- B1 ZnTe: DFT-PBEsol cell volume per atom 22.7 Å^3/atom [expt.: ZnTe (F-43m): volume 28.22 Å³/atom (diffraction)]
- rock-salt SrSe [Fm-3m], ε_[001] = +2.4%, uniaxial: PBE+D3(BJ) (remark: doubtful) m_e* 0.39 m_e
- WMoS4 [P-6m2], ε_[0001] = +1%, uniaxial: rev-vdW-DF2 lowest ω_opt(Γ) (< 0 if imaginary) 26.77 1/cm
- ε-InSe: PET-MAD-S 1.6+D3(BJ) (machine-learned potential) lowest ω_opt(Γ) (< 0 if imaginary) 18.42 1/cm
- TaNb2N3 [C2/m], at 5 GPa: DFT-PBE largest N–ligand distance in the first coordination shell 2.278 Å, relative change in volume ΔV/V_0 -1.552 %
- TaNb4N5 [P-6m2], ε_[11-20] = +1%, uniaxial: DFT-r2SCAN cell volume per atom 10.9 Å^3/atom
- LiMgPdAu [F-43m]: DFT-r2SCAN calculated bandgap energy 0.00 eV
- rock-salt PbTe [Fm-3m], +1.5% uniaxial strain along [001]: DFT-PBE strain-induced change in total energy 2.407 meV atom⁻¹, axial stress under uniaxial loading (tensile positive) 1.427 GPa
- Fe3Pt3PdNi5 [Pm]: EAM (force field) cell volume per atom 12.2 Å^3/atom
- Ti3VO8 [C222], ε_[100] = -3%, uniaxial: PET-OMat-S (machine-learned potential) cell volume per atom 11.6 Å^3/atom
- Y3TiO6 [P-62m], biaxially strained by +1% in the (0001) plane: r2SCAN+rVV10 D(E) averaged from about 0.2 eV below to about 0.2 eV above E_F 0.399 states/eV per atom, spin polarisation near the Fermi level 77.61 %, largest on-site spin moment 0.675 Bohr magnetons
- BN, two-dimensional crystal, uniaxially strained by +2.4% along a shortest lattice vector, transverse dimensions unchanged: DFT-PBE conduction band minimum below the vacuum level 1.28 eV
- LaCo2Si [R-3m]: DFT-PBEsol cell volume per atom 16.9 Å^3/atom
- Sn2SeTe [Cm], +1.5% axial strain along [001] at fixed cross-section: DFT-PBEsol mean nearest-neighbour (NN) spacing 2.983 Å, shortest Te–neighbor distance in the first coordination shell 3.068 Å, largest Te–ligand distance in the first coordination shell 3.284 Å
- Co7Cu [C2/m], ε_[001] = +1%, uniaxial: AM05 D(E) averaged from about 0.2 eV below to about 0.2 eV above E_F 1.109 states/eV per atom, spin polarisation near the Fermi level -73.03 %, largest on-site spin moment 1.622 Bohr magnetons
- Al2Se3 [P-3m1]: GW (G₀W₀@PBE) calculated E_g (direct) 1.909 eV [expt.: Al2Se3 (defect wurtzite, P63mc): band gap 3.1 eV (300 K)]
- Zn2HfSiO6 [R3]: MACE-MPA-0 (machine-learned potential) second-order elastic constant C44 101.8 GPa
- WCu9Al2 [P-3m1], at 2.5 GPa: DFT-PBEsol D(E) averaged from about 0.4 eV below to about 0.4 eV above E_F 0.323 states/eV per atom
- Ba3VMn2O9 [R-3m]: DFT-r2SCAN largest on-site spin moment 3.310 Bohr magnetons
- RbLaS2 [R-3m], biaxially strained by +2% in the (0001) plane: PET-OMat-S (machine-learned potential) lowest ω_opt(Γ) (< 0 if imaginary) 61.00 1/cm
- SnSc2Se4, two-dimensional crystal: PET-OMat-S (machine-learned potential) (remark: doubtful: it includes the strain energy of another functional's geometry) ΔE_f -1.27 eV atom⁻¹
- Nb2CSi [Pmmn]: DFT (LDA) D(E) averaged from about 0.2 eV below to about 0.2 eV above E_F 0.594 states/eV per atom
- LaYO3 [P3m1], ε_[11-20] = +3%, uniaxial: DFT-PBEsol static dielectric constant ε_0 22.2 [expt.: LaYO3 (Pnma): static permittivity 29 (film, La2O3 and Y2O3 combined 1:1)]
- Hf2ZrTiO8 [C222], biaxially strained by +3% in the (001) plane: DFT-PBEsol strain-induced change in total energy 13.24 meV atom⁻¹, half-trace of the in-plane stress tensor (compression negative) 5.474 GPa
- PAs [R3m]: DFT-PBEsol (remark: doubtful: it relaxed to a cell whose proportions differ from the given one's by over 8%) cell volume per atom 18.3 Å^3/atom
- TaVTe2 [R-3m]: DFT-PBEsol D(E) averaged from about 0.2 eV below to about 0.2 eV above E_F 1.231 states/eV per atom, mean Fermi velocity ⟨v_F⟩ 3.097 10⁵ m/s
- BaSrPt2As2 [P-3m1], ε_[11-20] = -3%, uniaxial: PET-OMAD-S (machine-learned potential) cell volume per atom 24.2 Å^3/atom
- pyrochlore Lu2Hf2O7 [Fd-3m]: PBE0 calculated E_g (direct) 4.905 eV
- Ge3Si [P-4m2]: GFN1-xTB (tight binding) lowest ω_opt(Γ) (< 0 if imaginary) 69.91 1/cm
- Mn3FeGe4 [R3]: MACE-MPA-0 (machine-learned potential) bulk modulus B 108 GPa
- B2 CoFe [Pm-3m]: DFT-PBEsol cell volume per atom 11.0 Å^3/atom [expt.: volume 11.66 Å³/atom (diffraction)]
- InP, biaxially strained by +2% in the (001) plane: DFT (LDA) strain-induced change in total energy 5.595 meV atom⁻¹, half-trace of the in-plane stress tensor (compression negative) 1.767 GPa